Q: What does r2SCAN give for CaIrSn$_2$ (space group Cmcm, No. 63)?
A: The volume is 22.3 Å³/atom.

Q: What does BEEF-vdW give for Cr$_2$FePt$_9$ (space group P4/mmm, No. 123)?
A: The volume is 15.3 Å³/atom.

Q: What does PET-MAD-S 1.6 (machine-learned potential) give for LuSe$_2$ (space group C2/m, No. 12)?
A: The volume is 26.6 Å³/atom.

Q: What does r2SCAN give for Ti$_3$Rh$_2$Cu$_2$Al (space group Pmm2, No. 25) (+0.8% equibiaxial strain in (001))?
A: The volume is 14.6 Å³/atom.

Task: estimate the r2SCAN+D3(BJ) result for Co2S (space group Cmcm).
Answer: volume 13.5 Å³/atom

Task: estimate the PBEsol result for ordered Ba$_{0.5}$Sr$_{0.5}$AgTeF (space group P4mm, No. 99).
Answer: volume 22.9 Å³/atom

Q: What does MS0 give for MgYRh2Ga2 (space group P-3m1)?
A: The volume is 17.4 Å³/atom.

Q: What does MACE-MPA-0 (machine-learned potential) give for YTaN$_2$O (space group P2$_1$/c, No. 14)?
A: The volume is 12.8 Å³/atom.

Q: What does SevenNet-l3i5 (machine-learned potential) give for BaSrGa2H10 (space group Imm2)?
A: The volume is 13.3 Å³/atom.

Task: estimate the N12 result for LaScSb (space group I4/mmm, No. 139).
Answer: volume 27.4 Å³/atom

Task: estimate the PBEsol result for Sc$_2$NiIn$_8$ (space group P4/mmm, No. 123).
Answer: volume 21.2 Å³/atom

Task: estimate the PBEsol result for Ta$_3$WAl$_{12}$ (space group Immm, No. 71) (+2% equibiaxial strain in (001)).
Answer: volume 15.9 Å³/atom

Q: What does r2SCAN give for Sr$_2$CdGeN (space group P2$_1$/m, No. 11) (-1% equibiaxial strain in (001))?
A: The volume is 24.7 Å³/atom.

Q: What does r2SCAN give for CdHg3Pb2Si2P8 (space group C2)?
A: The volume is 24.1 Å³/atom.

Task: estimate the r2SCAN+D3(BJ) result for HfTaSnS$_6$ (space group P3m1, No. 156).
Answer: volume 21.5 Å³/atom

In experiments on unstrained Cu3Se2 (P-421m), the volume is 17.54 Å³/atom (diffraction).
Task: estimate the r2SCAN result for Cu$_3$Se$_2$ (space group R32, No. 155) (+1.2% equibiaxial strain in (0001)).
Answer: volume 16.9 Å³/atom

Q: What does PBEsol give for FePd$_5$Sb (space group P4/mmm, No. 123) (-0.75% [110] uniaxial strain)?
A: The volume is 16.0 Å³/atom.

Q: What does PBEsol give for Zr8V3CrIr4 (space group Pm-3m)?
A: The volume is 17.2 Å³/atom.

Q: What does PET-MAD-S 1.6 (machine-learned potential) give for Rb$_2$Ag$_2$TiSe$_4$ (space group C222, No. 21)?
A: The volume is 29.1 Å³/atom.

Task: estimate the r2SCAN result for NbWB$_2$ (space group Amm2, No. 38).
Answer: volume 10.8 Å³/atom

As measured, Nb3Pt (Pm-3n) has a volume of 17.16 Å³/atom (diffraction).
Q: What does HSE06 give for Cr3Si-type Nb$_3$Pt?
A: The volume is 17.1 Å³/atom.

Task: estimate the vdW-DF-cx result for In$_2$NSb (space group R3m, No. 160).
Answer: volume 24.4 Å³/atom

Task: estimate the r2SCAN+SOC result for Ag$_2$CuNTe$_4$ (space group I-4, No. 82).
Answer: volume 25.5 Å³/atom

Q: What does PET-OMat-S (machine-learned potential) give for TaNbO$_5$ (space group Pm, No. 6) (+1.6% equibiaxial strain in (001))?
A: The volume is 14.6 Å³/atom.